DFT results

MnGa₁₂ (space group Im-3), (001) surface, slab thickness = 7.5 Å | GGA-PBEsol | computed energy band gap: 0.00 eV
YTaN2O (space group Ima2) | HSE06 hybrid DFT | computed energy band gap: 1.74 eV; vs measured: YTaN2O (alloy, Pnma): band gap 2.1 eV (diffuse reflectance)
Li₆UO₆ (space group R-3m), (10-11) surface, slab thickness = 5.2 Å | r2SCAN+SOC | computed energy band gap: 2.14 eV
Hf3CoGa3 (space group C2/m), (001) surface, 12.4 Å film | HSE06 hybrid DFT | computed energy band gap: 0.00 eV
TlCoBiCl₆ (space group P312), (11-20) surface, slab thickness = 10.0 Å | PBEsol+DMFT | computed energy band gap: 3.04 eV
Ti₃Ta₃GeSi₂ (space group P-62m) | GGA-PBEsol | computed energy band gap: 0.00 eV
La₄N₂O, slab model of the (11-20) surface, approximately 9 Å thick, indexed in the unit cell of the ordered structure | HSE06 hybrid DFT | computed energy band gap: 0.00 eV
RbAu₂PSe₄ (space group I222), (100) surface, slab thickness = 12.8 Å | DFT-LDA | computed energy band gap: 1.11 eV
Au5Cu4Ga2 (space group C2/m), (001) surface, 9.6 Å film | optB88-vdW | computed energy band gap: 0.00 eV
Rb2KNb3O9 (space group P3m1) | r2SCAN meta-GGA | computed energy band gap: 2.95 eV
AuCu2GaTe4 (space group Amm2) | HSE06 hybrid DFT | computed energy band gap: 0.00 eV
TlCl (space group Fm-3m) | GW (G0W0@r2SCAN) | computed energy band gap: 3.95 eV; vs measured: TlCl (cubic, Pm-3m): band gap 3.2 eV